First-principles data

ordered In0.5Ga0.5Se (I222, No. 23) was studied in DFT (PBE), where its volume equals 26.9 Å³/atom.
Within DFT (LDA), As3 Ga4 N1 (P-43m, No. 215) is found to have a volume of 19.1 Å³/atom.
cementite-type Co3C (uniaxially strained by -3.6% along [100]) was studied in MACE-MPA-0 (machine-learned potential), where its volume equals 8.8 Å³/atom.
Hf3 N7 Ti4 (R-3m, No. 166) (biaxial ε∥ = -0.8%, (0001) plane) was studied in DFT (PBE), where its volume equals 10.4 Å³/atom.
hexagonal WO3 (P6/mmm) (-1% biaxial strain in the (10-10) plane) was studied in SevenNet-0 (machine-learned potential), where its volume equals 15.4 Å³/atom. Experiment gives unstrained WO3 (P6/mmm) a volume of 14.99 Å³/atom (diffraction).
ordered W0.5Mo0.5O3 (P21/m, No. 11) (12 GPa) was studied in DFT (PBEsol), where its volume equals 13.1 Å³/atom.
Within CHGNet 0.3.0+D3(BJ) (machine-learned potential), ordered AlTe0.5Se0.25S0.25 (P3m1, No. 156) (biaxial ε∥ = +1.5%, (0001) plane) is found to have a volume of 25.7 Å³/atom.
Within PET-OMat-S (machine-learned potential), ordered SnS1.25Se0.75 (Cm, No. 8) (biaxial ε∥ = -1%, (001) plane) is found to have a volume of 25.2 Å³/atom.
Hg1 S3 Se3 Zn5 (P3m1, No. 156) was studied in Stillinger-Weber (force field), where its volume equals 22.3 Å³/atom.
filled skutterudite LaRu4P12 (biaxial ε∥ = -0.8%, (111) plane) was studied in DFT (r2SCAN), where its volume equals 15.3 Å³/atom.
Cr2 O4 Sr1 (Pmn21, No. 31) was studied in PBE+U, where its volume equals 13.1 Å³/atom. In experiments on Cr2 O4 Sr1 (Pmmn), the volume is 12.51 Å³/atom (diffraction).
As1 Fe1 Li1 (P4/nmm, No. 129) was studied in PET-OMat-S (machine-learned potential), where its volume equals 14.5 Å³/atom. In experiments on As1 Fe1 Li1 (P4/nmm), the volume is 14.94 Å³/atom (100 K, diffraction).